DFT results

Task: estimate the rSCAN result for potassium sulfide (KS) [P-62m].
Answer: calculated E_g 1.69 eV

Q: What does GGA-PBE give for Cd2InGa3O8 [R-3m]?
A: The electron effective mass m* is 0.17 m0.

Task: estimate the PW91 result for a (010) slab of tantalum oxide (Ta2O5) [Cmmm] (13.0 Å film) (remark: doubtful: it includes the strain energy of another functional's geometry).
Answer: surface energy 0.54 J/m2

Q: What does MACE-MPA-0+D3(BJ) (machine-learned potential) give for a 2D sheet of ε-GaSe (3 layers)?
A: The cleaving energy is 0.34 J/m2.

Q: What does GGA-PBE give for In substituting for Si (next to 4 Si) in SnSi3 [P-6m2] (1 in 24) (remark: doubtful)?
A: The substitution energy is 0.48 eV.

Q: What does GGA-PBEsol give for F2OPbSn (100) [Pmmn] (11.9 Å film)?
A: The surface energy is 0.29 J/m2.

Q: What does r²SCAN give for cobalt copper gallium arsenide (CoCuGaAs) [Pmn2_1]?
A: The electronic DOS in a window of about ±0.2 eV centered on the Fermi energy is 0.357 states/eV per atom.

Task: estimate the SevenNet-l3i5 (machine-learned potential) result for intermetallic CoCuAl [F-43m].
Answer: speed of sound (longitudinal, polycrystalline) 5.243 km s⁻¹, polycrystalline transverse sound velocity 1.728 km s⁻¹ and θ_D from the mean sound velocity 241.9 K

Q: What does GGA-PBEsol give for BGaNSb [Pmn2_1]?
A: The electronic DOS in a window of about ±0.4 eV centered on the Fermi energy is 0.112 states/eV per atom.

Q: What does DFT-LDA give for ordered W0.75Mo0.25S2 [Pmm2]?
A: The calculated width of the largest electronic gap close to E_F is 0.838 eV and the calculated HOMO-LUMO energy gap ΔE_HL is 0.838 eV.
When W0.75Mo0.25S2 (alloy, P63/mmc) is measured, the band gap is 2.27 eV (1 layer, 300 K, scanning tunnelling spectroscopy).

Q: What does SevenNet-0+D3(BJ) (machine-learned potential) give for a neutral tellurium-on-molybdenum antisite defect (Te_Mo) in MoS3TeW [P3m1] (24-atom cell, from the pure elements)?
A: The E_f is 3.50 eV.

Q: What does HSE03 give for the (110) surface of CuInTe2 [I-42d] (8.9 Å film)?
A: The calculated min. direct gap is 1.256 eV.
In experiments on bulk CuInTe2 (chalcopyrite, I-42d), the band gap is 0.95 eV (298 K).

Task: estimate the GGA-PBEsol result for a carbon substitutional on nitrogen (C_N) (site 6 of 6) in indium gallium aluminum nitride (InGa2Al3N6) [P3m1] (1 in 18).
Answer: cell length a 3.199 Å, cell parameter along the c axis 15.69 Å, ⟨d⟩ from the doped site to its 3 NNs 1.964 Å and relative change in mean atomic volume 0.353 %

Task: estimate the PBE+D3(BJ) result for a neutral H interstitial in Al6P5N [P31m] (36-atom cell, from the pure elements) (remark: doubtful: it includes the strain energy of another functional's geometry).
Answer: E_f 1.61 eV

Q: What does HSE06@PBE give for the (001) surface of SnF2 [P41212] (8.5 Å film)?
A: The valence band maximum below the vacuum level is 6.59 eV.

Q: What does SevenNet-0 (machine-learned potential) give for titanium tantalum aluminum carbide (Ti5TaAl2C4) [P3m1]?
A: The Hill shear modulus is 76.36 GPa, the polycrystalline Young's modulus (Hill) is 198.1 GPa, the elastic constant C11 is 297.7 GPa, the elastic constant C12 is 124.0 GPa, the elastic constant C13 is 101.0 GPa and the elastic constant C33 is 234.5 GPa.

Task: estimate the r²SCAN result for GeSi5N8 [R-3m].
Answer: cell length a 5.519 Å and cell parameter along the c axis 13.58 Å

Q: What does GGA-PBEsol give for B27 SiTi (001) (4.9 Å film)?
A: The electronic DOS in a window of about ±0.2 eV centered on the Fermi energy is 1.150 states/eV per atom.

Q: What does PET-OMat-S (machine-learned potential) give for intermetallic Ti2Ag (001) [I4/mmm] (11.8 Å film)?
A: The surface energy is 2.51 J/m2.

Task: estimate the GGA-PBEsol result for the (10-10) surface of RuNiSi [P-62m] (11.5 Å film).
Answer: surface energy 2.28 J/m2

Q: What does DFT-LDA give for intermetallic TiTaAl4 [Amm2]?
A: The average volume per atom is 15.3 Å³/atom.

Task: estimate the r²SCAN result for a (001) slab of magnesium manganese germanide (MgMnGe) [P4/nmm] (19.3 Å film).
Answer: net magnetic moment μ 0.86 μ_B/atom

Q: What does PET-OMat-S (machine-learned potential) give for CCrMoN [P3m1]?
A: The lowest q = 0 optical phonon frequency ν_opt (minus sign if imaginary) is 169.8 cm⁻¹.

Task: estimate the PET-OMat-S (machine-learned potential) result for C3Ge3Si2 [R3m].
Answer: frequency of the highest optical mode at Γ in the computed cell 648.6 cm⁻¹ and ΔE_mix vs. P-43m Si5C3 and P-43m Ge5C3 38.73 meV per atom

Q: What does DFT-LDA give for ordered W0.5Mo0.5 (100) [Cmmm] (7.9 Å film)?
A: The calculated E_g is 0.00 eV.

Task: estimate the rev-vdW-DF2 result for ordered Cd0.4Zn0.6S (11-20) [R3m] (6.0 Å film).
Answer: electron affinity 4.20 eV

Q: What does GGA-PBEsol give for a (10-10) slab of strontium magnesium hydride (Sr2MgH6) [P-3m1] (9.4 Å film)?
A: The separation of the film's two opposite outermost atomic planes is 8.062 Å and the shortest interatomic distance d_min is 1.883 Å.

Q: What does GGA-PBE give for Mn substituting for Ga in GaN [P63mc] (under +4.5% of biaxial strain in the (0001) plane, 1 in 18)?
A: The total spin moment per cell is 4 Bohr magnetons and the largest single-site spin moment (m_max) is 3.538 Bohr magnetons.

Q: What does HSE06@PBE give for indium gallium aluminum nitride (In2Ga3AlN6) [P3m1]?
A: The calculated width of the largest electronic gap close to E_F is 1.533 eV and the calculated HOMO-LUMO energy gap ΔE_HL is 1.533 eV.

Task: estimate the HSE result for the (010) surface of SiGe3 [Imm2] (19.6 Å film, hydrogen-capped).
Answer: electron affinity 3.68 eV

Q: What does GGA-PBEsol give for a neutral lithium-on-sodium antisite defect (Li_Na) in sodium lithium tantalum oxide (NaLiTa2O6) [R3] (40-atom cell, from the pure elements)?
A: The E_f is -0.26 eV.

Task: estimate the vdW-DF-cx result for AgGaSeTe (010) [Cc] (12.9 Å film).
Answer: electron affinity 4.04 eV